DFT results

According to PBEsol, the (110) surface plane of Ni2CoFe (Pmmm) (6.0 Å slab) has a mean nearest-neighbour distance of 2.399 Å, a geometric slab thickness excluding atomic radii of 4.104 Å and a separation of the closest pair of atoms of 2.382 Å.
According to PBE+D3(BJ), a 2D form of β-gallium monosulfide (P63/mmc) (1-layer slab) (remark: doubtful) has an electron band mass of 0.54 m₀.
According to PBE, V_Si⁰ (site 1 of 4) in Ge2Si (Pm) (24-atom simulation cell) has an average outward relaxation of the first-neighbor shell around the defect of -0.500 Å and a largest host-atom relaxation distance of 1.773 Å.
At the r²SCAN level, Sr2BrCl2I (P-6m2) shows a direction-averaged hole mass m_h (harmonic mean) of 2.196 m₀.
At the HSEsol level, a neutral Na-on-Li antisite in NaLiNb2O6 (R3) (40-atom cell) shows a calculated largest energy gap near the Fermi level of 4.623 eV and a calculated occupied-unoccupied gap of 4.623 eV.
According to MACE-MPA-0 (machine-learned potential), YSc2AlN4 (P2/m) has a G_VRH of 126.3 GPa, an E_VRH of 311.1 GPa, an ω_max(Γ) of the simulation cell of 681.8 cm⁻¹, a VRH Poisson's ratio of 0.231, a longitudinal wave velocity of the polycrystalline aggregate of 8.797 km s⁻¹ and a polycrystalline transverse sound velocity of 5.201 km s⁻¹.
At the HSE06 level, the (100) surface of Ti2CO2 (I-4m2) (9.8 Å film) shows a calculated band-gap energy of 0.88 eV.
At the MACE-MPA-0 (machine-learned potential) level, SnMg2SiP4 (I-4) shows a compression modulus of 77 GPa.
According to rigid-ion Morse (force field), SnGeSi4O12 (C2) has an average volume per atom of 14.3 Å³ per atom.
According to AM05, GeSb2Se4 (R3m) (remark: doubtful: the gap is so narrow that the bands may be inverted) has a direction-averaged hole mass m_h (harmonic mean) of 0.142 m₀.
In experiments on bulk BaO (NaCl type, Fm-3m), the smallest direct gap is 3.98 eV (single crystal, 2 K, direct gap at X point). According to PBEsol, the (110) surface plane of NaCl-type barium monoxide (7.9 Å slab) has a calculated direct band gap of 1.878 eV.
At the PBEsol level, a neutral Si vacancy (site 3 of 3) in Ge2Si3C3Sn2 (Cm) (30-atom cell, from the pure elements) (remark: doubtful) shows a formation energy of 0.29 eV.
According to PBEsol, a (100) slab of iridium dioxide (≈9 Å thick, O → S substitution at the outermost O sites) has a near-Fermi-level density of states (DOS, window half-width ≈ 0.2 eV) of 0.521 states/eV per atom.
At the PBE level, the (010) surface plane of InAl5N6 (C2/m) (8.9 Å slab) shows a calculated direct band gap of 0.294 eV.
At the r²SCAN level, ordered Al0.5Ga0.5Sb (Cm) shows an electron band mass of 0.09 m₀.
According to PBE, the (11-20) surface plane of CuPt-ordered Ga0.5Al0.5As (12.2 Å slab) has a calculated direct band gap of 1.167 eV.
According to PBE, the (110) surface of rock-salt CsF (Fm-3m) (8.5 Å film) (remark: doubtful: it includes the strain energy of another functional's geometry) has a surface energy of 0.21 J/m2.
According to PBEsol, Hf2ZrGeSi2N8 (C2) has a calculated density of 6.841 g/cc, a mean nearest-neighbour distance of 1.815 Å, an a-axis lattice constant of 9.371 Å, a cell length b of 7.425 Å, a c of 6.611 Å and a conventional unit cell angle β of 133.4 °.
At the PBE level, the (001) surface plane of PdWSi (Pnma) (3.7 Å slab) shows a workfunction of 4.36 eV.
At the PBE level, PtCu3Sn4 (P2/m) shows an a-axis lattice constant of 5.219 Å, a cell length b of 4.218 Å, a c of 7.191 Å and a conventional unit cell angle β of 90.12 °.
According to PBE, the (100) surface plane of NbTaAsP (Imm2) (6.7 Å slab) (remark: doubtful: it includes the strain energy of another functional's geometry) has a surface energy of 2.32 J/m2.
At the PBE level, a neutral B interstitial in ZrN (P63/mmc) (36-atom cell) shows a largest host-atom relaxation distance of 1.549 Å.
As measured, MoO3 (Pnma) has a volume of 12.69 Å³/atom (diffraction). According to PBE, MoO3 (P4/nmm) has an average volume per atom of 14.7 Å³ per atom.
In experiments on undoped LiNbO3 (R3c), the band gap is 4.19 eV (ultraviolet reflectivity). At the LDA level, V_Li⁰ in trigonal LN (40-atom simulation cell) shows a calculated largest energy gap near the Fermi level of 3.133 eV and a calculated occupied-unoccupied gap of 0.000 eV.